Computed values

With PET-OMat-S (machine-learned potential), we obtain for TiVMnFe in P4mm a V/N of 12.4 Å³/atom.
With MACE-MPA-0 (machine-learned potential), we obtain for ordered Ba₀.₂₅Sr₀.₇₅SnO₃ in P4̄2m, #111 (remark: doubtful: the cell and its end members may not have kept one structure) a ΔH_mix relative to SrSnO₃ (I4/mcm) and BaSnO₃ (I4/mcm) of 6.683 meV per atom.
Calculations on the neutral In vacancy (V_In) in InGa₂N₃ in P6₃mc, #186 (simulation box of 36 atoms) with DFT (PBEsol) yield a calculated electronic gap between occupied and empty levels of 0.000 eV.
Calculations on In on the Al site (In_Al) (site 1 of 4) in Nb₃Al₅ in Pmmm, #47 (1 of 20 replaced) with SevenNet-l3i5 (machine-learned potential) yield a substitution energy of 0.71 eV.
Calculations on the (010) surface of PtPd5Si3 in Amm2 (5.6 Å film) with MACE-MPA-0 (machine-learned potential) yield a surface energy per unit area of 1.41 J m-2.
Calculations on MoSeTe in Pmn21 with HSEsol yield a calculated minimum vertical band gap of 0.180 eV.
With PET-OMat-S (machine-learned potential), we obtain for a neutral Zr interstitial in ZrTiCSe in R3m (28-atom cell, from the pure elements) a ΔE_f of 5.71 eV.
Calculations on Te on the Se site (Te_Se) in ordered PbS₀.₅Se₀.₅ in R3̄m, #166 (1 of 7 replaced) with HSE03 yield a calculated largest gap near E_F of 0.902 eV and a calculated electronic gap between occupied and empty levels of 0.902 eV. Experimentally, undoped PbS0.5Se0.5 (alloy, Fm-3m) has a band gap of 0.33 eV (300 K).
With DFT (PBEsol), we obtain for the (101̄0) Cu₅Zn surface in P3̄m1, #164 (4.4 Å thick) a surface energy per unit area of 1.60 J m-2.
With optB88-vdW, we obtain for the (101̄0) HfZr₂N₃ surface in P3̄m1, #164 (11.1 Å thick) (remark: doubtful: it includes the strain energy of another functional's geometry) a surface energy per unit area of 2.80 J m-2.
With PBE+D3(BJ), we obtain for a 2D sheet of ordered Bi₂S₀.₅Se₂.₅ in Pm, #6 (1L) (remark: doubtful) an EA of 4.96 eV.
Calculations on ordered Ge₀.₇₅Si₀.₂₅ in P4̄m2, #115 with r2SCAN meta-GGA yield a V/N of 22.0 Å³/atom.
With DFT (PBEsol), we obtain for the neutral Ge vacancy (V_Ge) (14-fold site) in W₂Ge₃ in I4/mmm, #139 (in the germanium-rich limit, using a cell of 25 atoms) a ΔE_f of 1.86 eV.
With DFT (PBE), we obtain for ordered Sn₀.₃₇₅Si₀.₅Ge₀.₁₂₅ in R3, #146 a formation energy from the elements of 0.28 eV/atom.
Calculations on TiVO₄ in P2₁/m, #11 with DFT (PBE) yield a max. atomic spin moment m_s of 0.672 Bohr magnetons.
Calculations on Hg₆Si₂O₇ in C2/m, #12 with PBE+D3(BJ) yield a calculated minimum vertical band gap of 1.560 eV.
Calculations on PbSiCSn in Cm, #8 with DFT (PBE) yield a V/N of 23.2 Å³/atom.
Calculations on the (001) scheelite-type hafnium germanate surface (5.3 Å thick) with HSE06@PBE yield an E_vac − E_VBM of 8.69 eV.
With rigid-ion Morse (force field), we obtain for the (11-20) surface of alpha-LiAlO2 in R-3m (4.2 Å film) a surface energy per unit area of 2.70 J m-2.
Calculations on ordered Ga₀.₅Al₀.₅P in R3m, #160 with PBE+D3(BJ) yield a modulus of rigidity (Hill average) of 50.69 GPa, a polycrystalline Young's modulus (Hill) of 127.2 GPa, a c11 of 164.9 GPa, a c12 of 52.44 GPa, a c13 of 43.55 GPa and a c33 of 169.4 GPa.
Calculations on Cs₂AgBi in Cmcm, #63 with PET-OMat-S (machine-learned potential) yield a V/N of 46.5 Å³/atom.
With DFT (PBEsol), we obtain for In₆P₃As₂Sb in P1, #1 a calculated electronic gap between occupied and empty levels of 0.000 eV.
With DFT (PBEsol), we obtain for the (112̄0) LaNi₂Si surface in R3̄m, #166 (4.0 Å thick) a D(E) averaged from about 0.2 eV below to about 0.2 eV above E_F of 0.955 states/eV per atom.
Calculations on the (001) B1 tantalum monocarbide surface (4.4 Å thick) with DFT (PBE) yield a WF of 3.25 eV. In the lab, the (001) surface of TaC (Fm-3m) shows a work function of 4.3 eV ((001) face, experiment quoted from Aizawa).